First-principles data

We ran HSE06 on CaAu2O4 (I41/a, tetragonal) and found that its calculated energy band gap is 3.44 eV. When ScNb4C4 (001) (I4/m, tetragonal) is calculated with r²SCAN, the surface energy per unit area is 1.90 J m⁻². We ran r²SCAN on SbO2(OH) (Fdd2, orthorhombic) and found that its calculated energy band gap is 2.16 eV. We ran r2SCAN+rVV10 on RuRh2 (I4/mmm, tetragonal) and found that its formation energy is 0.01 eV atom⁻¹. We ran HSE06, with a core hole on Mg4VO5 (C2/m) (element: O) and found that its HSE06 range of O 1s core-level binding energies over all sites is 0.06 eV. When Nb5Ge (110) (Cmmm, orthorhombic) is calculated with r²SCAN, the surface energy per unit area is 2.19 J m⁻². When CaFeF5 (P21/c) is calculated with r2SCAN+U, the net spin moment is 0.00 μ_B/atom. When KSbB2O6 (Cc, monoclinic) is calculated with MPB, on r2SCAN with the gap of HSE06, the shortest wavelength with anomalous dispersion in a waveguide is 649 nm. We ran r²SCAN on Zr3SiO8 (I-42m, tetragonal) and found that its formation energy is -3.54 eV atom⁻¹. When PbZrO4 (P2/c, monoclinic) is calculated with an optimally tuned hybrid (PBE-based, with a spin-orbit correction), the calculated optimally tuned hybrid-functional separation between the lowest direct gap and the fundamental gap is 0.16 eV. When Hf2PtCu (Fm-3m, cubic) is calculated with r²SCAN, the V/N is 17.5 Å3/atom. When Ti3C2Sb (P63/mmc, hexagonal) is calculated with r²SCAN, the bandwidth of hyperbolic dispersion is 0.00 eV, the CIELAB chroma is 10, the CIELAB lightness is 72, the CIELAB a* is 10, the color coordinate b* is 1 and the smallest principal plasma frequency ħω_p is 2.76 eV. When Ce(AsO4)F (Pnma) is measured, the volume is 14.33 Å³/atom (120 K, diffraction). We ran r2SCAN+rVV10 on Ce(AsO4)F (Pnma) and found that its V/N is 14.6 Å3/atom. We ran HSE06 on delafossite AgAlO2 (R-3m, rhombohedral) and found that its calculated min. direct gap is 4.16 eV. We ran r²SCAN on LaCuTe2 (P3m1, trigonal) and found that its net spin moment is 0.00 μ_B/atom. We ran r²SCAN on Hf3GaO (Cmcm, orthorhombic) and found that its bulk modulus B0 is 165 GPa. We ran r2SCAN+rVV10 on BaTi4Se8 (R-3m, rhombohedral) (remark: the magnetic order is undecided) and found that its net spin moment is 0.15 μ_B/atom. We ran phonons alone in PBEsol, with the spins held in order, at 300 K on Fe4AlGe (C2/m, monoclinic) and found that its phonon-limited electron MFP at 300 K is 12.0 nm and its phonon contribution to the electrical resistivity at 300 K is 11.10 micro-ohm cm. When TlFeF6 (R-3, rhombohedral) is calculated with HSE06, the calculated energy band gap is 4.40 eV. We ran r2SCAN's bands fitted to HSE06's (with spin-orbit coupling) on K2Te3 (Pnma, orthorhombic) and found that its band-gap energy of the bands employed, from HSE06 with spin-orbit coupling (SOC) is 1.22 eV. We ran Boltzmann equation in r2SCAN+rVV10 on Sn2Te3 (R-3m) and found that its coherence fraction κC/(κP + κC) at 300 K from r2SCAN BTE calculations is 4.22 % and its ⟨Γ/ω⟩ (phonon BTE, r2SCAN, 300 K) is 1.95 %. When BaCdSbF (P4/nmm, tetragonal) is calculated with r2SCAN+rVV10, the mass density is 6.36 g/cm3, the ΔE vs. competing phases is -37 meV/atom and the atomisation energy per atom is 3.86 eV atom⁻¹. We ran r2SCAN, of the electrons alone, at long wavelengths on LaLuO3 (Pnma, orthorhombic) and found that its optical anisotropy Δn is 0.054 and its refraction index is 2.085. We ran r2SCAN, from the Fermi surface on V5Ge3 (I4/mcm, tetragonal) and found that its average unscreened plasma frequency is 1.13 eV.